Calculated properties

r2SCAN predicts that Ir2Si (Fm-3m) has a B_0 of 276 GPa. PBEsol gives LaAu2GeSi (I4mm) a B_0 of 112 GPa. PET-OMAD-S (machine-learned potential) predicts that Ti5Te (Cmmm, No. 65) (P = 8 GPa) (remark: without LO-TO splitting) has a highest-frequency Γ mode without LO–TO splitting of 288 cm-1. DD-PBE0 gives MgSc2O4 (Cmce, No. 64) a theoretical smallest direct gap of 6.034 eV. r2SCAN predicts that LaPtZn2 (R3m) has a ρλ perpendicular to the c-axis of 10.85 10⁻¹⁶ Ω m² and a c-axis resistivity–mean free path product of 26.57 10⁻¹⁶ Ω m². SOGGA11 predicts that AlPdNiIn (F-43m, No. 216) has an average DOS within approximately ±0.2 eV of the Fermi level of 0.419 states/eV per atom and a mean Fermi velocity ⟨v_F⟩ of 8.086 10⁵ m/s. r2SCAN predicts that Ni2CuIn (P4/mmm, No. 123) has an average DOS within approximately ±0.4 eV of the Fermi level of 0.465 states/eV per atom. HSE06 gives Ca2Co2BSi (Immm, No. 71) (-2% isotropic strain within the (100) plane) a volume of 17.1 Å³ per atom. r2SCAN+D3(BJ) predicts that zircon-type LuVO4 (uniaxial strain ∥ [110]: +1%) has a theoretical smallest direct gap of 3.317 eV. As measured, unstrained LuVO4 (I41/amd) has a band gap of 3.76 eV (optical absorption). r2SCAN gives Li2Ga (Cmcm, No. 63) (uniaxial strain ∥ [010]: -2%) an a of 4.535 angstrom, a lattice parameter b of 9.194 angstrom, a lattice parameter c of 4.335 angstrom, a ρ of 3.072 g/cc, a mean NN distance of 2.626 angstrom and a minimum distance from Ga to its nearest neighbors of 2.588 angstrom. As measured, Li2Ga (Cmcm) has a = 4.562, b = 9.542, c = 4.364 Å (diffraction, on the paper's own axes). LDA gives SrCuO2 (Cmcm, No. 63) (biaxially strained by -3% in the (010) plane, cell otherwise fixed) (remark: doubtful: a missing or small moment may come from starting with too little spin, or none) an average DOS within approximately ±0.2 eV of the Fermi level of 0.171 states/eV per atom. rev-vdW-DF2 predicts that Pb4SnS3Se2 (Imm2, No. 44) (-3% isotropic strain within the (100) plane) has a theoretical E_g of 0.00 eV. HSE06 predicts that ordered Mg0.75Cd0.25O (Pmmm, No. 47) (uniaxial strain ∥ [100]: +0.75%) has a theoretical smallest direct gap of 4.405 eV, a strain energy of 0.464 meV atom⁻¹ and a uniaxial stress (+ tensile, − compressive) of 1.899 GPa. HSE06 predicts that Pb4CdSnTe6 (P-3m1, No. 164) has a theoretical smallest direct gap of 0.979 eV. PET-OMAD-S (machine-learned potential) gives TiHf3B4 (Pmm2) a frequency of the lowest Γ-point optical mode (negative values denote imaginary frequencies) of 105.6 cm-1. HSEsol predicts that Ag4Cu2Ga (I4/mmm, No. 139) has an average DOS within approximately ±0.2 eV of the Fermi level of 0.223 states/eV per atom. PBEsol gives D019 Fe3Sn (P63/mmc) (+5.4% shear strain between [11-20] and [0001]) a frequency of the lowest Γ-point optical mode (negative values denote imaginary frequencies) of 105.8 cm-1. PBEsol predicts that La2ZnHg5Si2 (Amm2, No. 38) has an average DOS within approximately ±0.4 eV of the Fermi level of 0.326 states/eV per atom, a VRH shear modulus G of 36.44 GPa, an isotropic Young's modulus in the Voigt–Reuss–Hill (VRH) scheme of 94.82 GPa, a largest normal-mode wavenumber at the simulation cell's Brillouin-zone center of 337.7 cm-1, an alloy formation enthalpy from the I4mm parent compounds LaZn3Si and LaHg3Si of -7.957 meV atom⁻¹ and a VRH Poisson's ratio of 0.301. optPBE-vdW predicts that MnCdSe2 (R-3m, No. 166) has a volume of 23.6 Å³ per atom. BEEF-vdW predicts that ZrS2Br2 (C2/m, No. 12) (biaxially strained by +2% in the (001) plane, cell otherwise fixed) has a theoretical E_g of 1.50 eV. PBEsol predicts that LaYNi8Ge2 (Immm, No. 71) has a formation energy per atom of -0.51 eV atom⁻¹. SevenNet-l3i5 (machine-learned potential) predicts that MgCaZn3Se5 (Imm2) has a volume of 26.4 Å³ per atom. DD-r2SCANH gives SnGeSeTe (R3m, No. 160) (P = 0.5 GPa) a theoretical E_g of 0.62 eV. r2SCAN predicts that RbLiZnF6 (P312, No. 149) (in the unit cell of RbLiHgF6) (remark: doubtful: two programs disagree under PBEsol) has an average DOS within approximately ±0.2 eV of the Fermi level of 1.210 states/eV per atom.